With DFT (r2SCAN), we obtain for Sc6WO12 in R-3 a lattice constant a of 9.269 Å and a lattice constant c of 8.753 Å. As measured, it has a = 9.321, c = 8.82 Å (diffraction).

With DFT (PBEsol), we obtain for USSe in Pnma a lattice constant a of 7.173 Å, a lattice constant b of 4.002 Å, a lattice constant c of 8.534 Å, a density of 9.465 g/cm³, a mean distance to the nearest neighbour of 2.780 Å and a mean distance from U to its 9 nearest neighbours of 2.872 Å.

Calculations on SrAc2S2H4 in I4/mmm with DFT (r2SCAN) yield a lattice constant a of 4.202 Å and a lattice constant c of 19.55 Å.

Calculations on LiMnAs in P4/nmm with DFT (PBEsol) yield a lattice constant a of 4.070 Å and a lattice constant c of 6.039 Å. Experiment gives it a = 4.263, c = 6.179 Å (diffraction).